Calculated properties

crystal	symmetry	case	method	remark	result	experiment
CuCo2Ta	P3m1	-	PW91	-	mean density of states in a window of roughly ±0.2 eV centred on EF 0.951 states/eV per atom; mean Fermi velocity ⟨vF⟩ 2.879 10⁵ m/s; spin polarisation of the electronic states near the Fermi level -47.60 %; largest local magnetic moment (spin contribution) 1.667 μB	-
Ta2NbN3	P-6	+2% biaxial strain in the (10-10) plane	PBE	doubtful: the average over energy may be far from the value at the Fermi level itself, and can even change the other way	mean density of states in a window of roughly ±0.2 eV centred on EF 0.114 states/eV per atom	-
SnBi2Au3	C2/m	-	WC	doubtful	mean density of states in a window of roughly ±0.2 eV centred on EF 0.389 states/eV per atom	-
Mn2AlB2 MAB phase	Cmmm	-	PBE	-	mean density of states in a window of roughly ±0.2 eV centred on EF 0.436 states/eV per atom; spin polarisation of the electronic states near the Fermi level 31.93 %; largest local magnetic moment (spin contribution) 0.511 μB	ordered moment = 0.71 μB (for Mn, 1.6 K, neutron powder diffraction)
PdCoSi2	P2_1	+2.4% [100] uniaxial strain	PW91	-	mean density of states in a window of roughly ±0.2 eV centred on EF 0.422 states/eV per atom	-
NbSi4C5	P3m1	-	optB88-vdW	-	mean density of states in a window of roughly ±0.2 eV centred on EF 0.234 states/eV per atom	-
PdTiZr2Si4	Pm	+4.5% [001] uniaxial strain	r2SCAN	-	mean density of states in a window of roughly ±0.2 eV centred on EF 0.389 states/eV per atom; E_strain 8.243 meV per atom; longitudinal stress in uniaxial tension (+) or compression (−) 3.670 GPa	-
fcc Co	-	-	PBE	doubtful	mean density of states in a window of roughly ±0.2 eV centred on EF 1.189 states/eV per atom; VRH-averaged elastic modulus E 261.5 GPa; elastic tensor component C11 291.3 GPa; elastic tensor component C12 170.5 GPa; Hill-averaged Poisson ratio 0.293; longitudinal wave speed cL in a polycrystal 6.202 km s⁻¹	Young's modulus = 199.7 GPa (β (fcc), 298 K), C11 = 225 GPa (298 K), C12 = 160 GPa (298 K), Poisson's ratio = 0.337 (β (fcc), 298 K); Co (P63/mmc): longitudinal speed of sound = 5.88 km/s (293 K)
simple cubic Sb	-	-	LDA	doubtful	mean density of states in a window of roughly ±0.2 eV centred on EF 0.471 states/eV per atom	-
HgMnBa2S4	P4/mmm	[100]–[001] shear strain: +3%	PBE	-	mean density of states in a window of roughly ±0.2 eV centred on EF 0.240 states/eV per atom; spin polarisation of the electronic states near the Fermi level -71.30 %; largest local magnetic moment (spin contribution) 3.656 μB; E_strain 0.269 meV per atom; τ_shear 0.099 GPa	-
NiCoGe2	Pmn2_1	[001]–[010] shear strain: +6.75%	r2SCAN	-	mean density of states in a window of roughly ±0.2 eV centred on EF 0.335 states/eV per atom; E_strain 24.37 meV per atom; τ_shear 8.753 GPa	-
rock salt NbC	-	in the NbN lattice	PBE	-	mean density of states in a window of roughly ±0.2 eV centred on EF 0.350 states/eV per atom; mean Fermi velocity ⟨vF⟩ 8.392 10⁵ m/s; VRH shear modulus G 236.3 GPa; VRH-averaged elastic modulus E 582.4 GPa; elastic tensor component C11 800.1 GPa; elastic tensor component C12 143.5 GPa	unstrained NbC (B1, Fm-3m): shear modulus = 188 GPa (300 K); unstrained NbC (Fm-3m): Young's modulus = 580 GPa; unstrained NbC (rock salt, Fm-3m): C11 = 620 GPa (single crystal), C12 = 200 GPa (single crystal)
MgSc2Ga2	P4/mbm	+0.5% biaxial strain in the (001) plane	PBEsol	-	mean density of states in a window of roughly ±0.2 eV centred on EF 0.740 states/eV per atom; E_strain 0.115 meV per atom; average in-plane stress (σxx + σyy)/2 (tensile > 0) 0.301 GPa	-
InBAs2	P-4m2	+4.5% biaxial strain in the (001) plane, other dimensions held	PBE	-	mean density of states in a window of roughly ±0.2 eV centred on EF 0.062 states/eV per atom; E_strain 37.75 meV per atom; average in-plane stress (σxx + σyy)/2 (tensile > 0) 5.869 GPa	-
AgAuPdSn	Pm	-	PBEsol	-	mean density of states in a window of roughly ±0.2 eV centred on EF 0.386 states/eV per atom	-
cubic perovskite CoSrO3	-	-2% biaxial strain parallel to (001)	PBE	-	mean density of states in a window of roughly ±0.2 eV centred on EF 0.630 states/eV per atom; spin polarisation of the electronic states near the Fermi level -74.85 %; largest local magnetic moment (spin contribution) 1.884 μB	unstrained CoSrO3 (cubic perovskite, Pm-3m): ordered moment = 2.1 μB (polycrystal, for Co, electrochemical synthesis)
CrFeSTe	P3m1	-	PBEsol	doubtful	mean density of states in a window of roughly ±0.2 eV centred on EF 0.586 states/eV per atom	-
L10 FeNi	-	+1.5% biaxial strain parallel to (100)	PBEsol	-	mean density of states in a window of roughly ±0.2 eV centred on EF 0.647 states/eV per atom; mean Fermi velocity ⟨vF⟩ 4.538 10⁵ m/s; spin polarisation of the electronic states near the Fermi level -35.75 %; largest local magnetic moment (spin contribution) 2.566 μB; E_strain 6.617 meV per atom; average in-plane stress (σxx + σyy)/2 (tensile > 0) 6.704 GPa	unstrained Fe0.5Ni0.5 (alloy, Fm-3m): ordered moment = 2.54 μB (single crystal, for Fe, 300 K, disordered, neutron scattering)
BaFe2PbO6	P4/mmm	-1.6% biaxial strain in the (001) plane	PBE	-	mean density of states in a window of roughly ±0.2 eV centred on EF 0.243 states/eV per atom; spin polarisation of the electronic states near the Fermi level -12.09 %; largest local magnetic moment (spin contribution) 2.811 μB; average in-plane stress (σxx + σyy)/2 (tensile > 0) -3.929 GPa	-
TaNbAsP	Pmm2	+0.75% biaxial strain in the (001) plane	PBEsol	doubtful	mean density of states in a window of roughly ±0.2 eV centred on EF 0.100 states/eV per atom	-
Co2Fe3	I4/mmm	+2.25% biaxial strain parallel to (001)	revPBE	-	mean density of states in a window of roughly ±0.2 eV centred on EF 0.626 states/eV per atom; spin polarisation of the electronic states near the Fermi level -54.30 %; largest local magnetic moment (spin contribution) 2.792 μB	-
HfZrN2	P4/mmm	-	r2SCAN	-	mean density of states in a window of roughly ±0.2 eV centred on EF 0.303 states/eV per atom; mean Fermi velocity ⟨vF⟩ 10.29 10⁵ m/s; VRH shear modulus G 163.5 GPa; VRH-averaged elastic modulus E 409.9 GPa; elastic tensor component C11 486.7 GPa; elastic tensor component C12 229.7 GPa	-
C1b MnNiSb	-	-	r2SCAN	-	mean density of states in a window of roughly ±0.2 eV centred on EF 0.246 states/eV per atom; mean Fermi velocity ⟨vF⟩ 8.381 10⁵ m/s; spin polarisation of the electronic states near the Fermi level 76.64 %; largest local magnetic moment (spin contribution) 3.782 μB	ordered moment = 3.85 μB (for Mn, XMCD sum rules)
Ni2SiGe	Pmc21	-0.75% uniaxial strain along [010]	PBEsol	-	mean density of states in a window of roughly ±0.2 eV centred on EF 0.298 states/eV per atom	-